DFT results

Formula  Space group  System  lab value  Functional  Remark  Result
Nb3CN2  Pmmn  -  -  PBEsol  -  density of electronic states g(E) within roughly 0.4 eV on either side of the Fermi level 0.453 states/eV per atom
SnWO5  Pmm2  -  -  PBE  -  heat of formation -1.71 eV atom⁻¹
HoCrAs  Pnma  -  -  PBE  -  heat of formation -0.67 eV atom⁻¹
fluorite-type PtIn2  -  -  -  PBEsol  without LO-TO splitting  top zone-centre optical mode 140 1/cm
cubic Cs3Sb  Fm-3m  +2.4% uniaxial strain along [110], other dimensions held  -  PBEsol  -  min. optical phonon freq. at Γ (imag. as negative) 32.96 1/cm
Nb2TaVO8  Cmm2  -  -  HSEsol  not the ground state  largest on-site spin moment 1.822 μB
CrNbN2  R-3m  -  -  r2SCAN  doubtful: it includes the strain energy of another functional's geometry  heat of formation -0.89 eV atom⁻¹
vanadium(IV) selenide  P-3m1  -  -  r2SCAN+rVV10  not the ground state  density of electronic states g(E) within roughly 0.2 eV on either side of the Fermi level 0.476 states/eV per atom; spin polarization around the Fermi energy 82.20 %; largest on-site spin moment 1.328 μB
beta-bismuth(I) iodide  -  -  electron mass = 0.15 m_e (2.6e+18 carriers per cm³, in the basal plane, Shubnikov-de Haas cyclotron mass)  rVV10  -  average electron effective mass 0.14 m_0
Pb3ZrTi2O9  Pm  -  -  r2SCAN  -  a-axis length 5.838 angstrom; lattice parameter b 3.981 angstrom; length of lattice vector c 8.983 angstrom; D_calc 7.843 g/cm3; nearest-neighbor distance averaged over all atoms 2.026 angstrom; ∠(a, c) of the conventional cell 105.0 deg
Ti2PtZn  P4mm  -  -  revPBE  -  computed E_gap 0.00 eV
TaMo3Se8  P-6m2  -  -  GFN1-xTB (tight binding)  -  atomic volume 19.8 Å³ per atom
rocksalt tin monophosphide  -  -  -  PBEsol  -  density of electronic states g(E) within roughly 0.2 eV on either side of the Fermi level 0.316 states/eV per atom
IrGe  Pnma  (001) plane strained biaxially by +0.5%  unstrained IrGe (Pnma): volume = 15.37 Å³/atom (diffraction)  TPSS  -  atomic volume 15.7 Å³ per atom
CoCl2  -  sheet  -  LDA  -  min. optical phonon freq. at Γ (imag. as negative) 161.8 1/cm
Mo3ReS8  Imm2  -  -  PBE  -  density of electronic states g(E) within roughly 0.4 eV on either side of the Fermi level 0.238 states/eV per atom
PbSi4CGe4  Cm  -  -  PET-MAD-S 1.6 (machine-learned potential)  -  B0 83 GPa
Ga3P2As  P3m1  -  -  LDA  -  D_calc 4.691 g/cm3; nearest-neighbor distance averaged over all atoms 2.349 angstrom; a-axis length 3.865 angstrom; length of lattice vector c 9.468 angstrom; average nearest-neighbor distance at the 4-coordinate Ga site 2.367 angstrom
InGa3As3Sb  Amm2  -  -  SevenNet-0 (machine-learned potential)  without LO-TO splitting  top zone-centre optical mode 211 1/cm
Li4SnH4  I4/m  -  -  SevenNet-l3i5 (machine-learned potential)  doubtful: it relaxed to a cell whose proportions differ from the given one's by over 8%  heat of formation -0.23 eV atom⁻¹
Co3Al  P-3m1  -3% axial strain in the [11-20] direction  -  MACE-MPA-0 (machine-learned potential)  -  atomic volume 11.5 Å³ per atom
hafnium(IV) sulfide  -  freestanding sheet, uniaxial strain of -1% parallel to the shortest primitive vector  -  HSEsol  -  ionization energy 6.96 eV
tetragonal cerium(III) vanadate  I41/amd  -  -  HSE06  -  largest on-site spin moment 0.948 μB
cubic perovskite caesium calcium chloride  Pm-3m  -  -  r2SCAN  -  computed Eg^dir 6.362 eV
In6Sb5N  P31m  -3.6% biaxial strain in the (0001) plane  -  PBEsol  -  density of electronic states g(E) within roughly 0.4 eV on either side of the Fermi level 0.156 states/eV per atom; total energy per atom referenced to zero strain 27.11 meV/atom; mean in-plane stress (negative in compression) -3.981 GPa
hexagonal close-packed zinc metal  -  at 4 GPa  -  vdW-DF-cx  -  density of electronic states g(E) within roughly 0.2 eV on either side of the Fermi level 0.166 states/eV per atom; mean Fermi velocity ⟨vF⟩ 14.87 10⁵ m/s
Cs2AgBiIBr5  I4mm  at 2 GPa  -  PBEsol  -  reciprocal of the direction-averaged inverse hole effective mass 0.291 m_0
BaAlGaO3H2  P-62c  -  -  PBEsol  -  reciprocal of the direction-averaged inverse hole effective mass 1.125 m_0
Ga3Al2SbAs4  R3m  -  -  MACE-MPA-0 (machine-learned potential)  -  atomic volume 24.6 Å³ per atom
CdSrNF  R3m  -  -  PBEsol  -  computed E_gap 0.55 eV
SbAs  R3m  -  a = 4.066, c = 10.889 Å (single crystal, 295 K, single-crystal X-ray diffraction); SbAs (allemontite, R-3m): density = 6.277 g/cm³ (X-ray cell)  r2SCAN  -  a-axis length 4.068 angstrom; length of lattice vector c 11.08 angstrom; D_calc 6.167 g/cm3; nearest-neighbor distance averaged over all atoms 2.729 angstrom
Al2B4N3P3  Amm2  -  -  PBE+D3(BJ)  -  atomic volume 13.3 Å³ per atom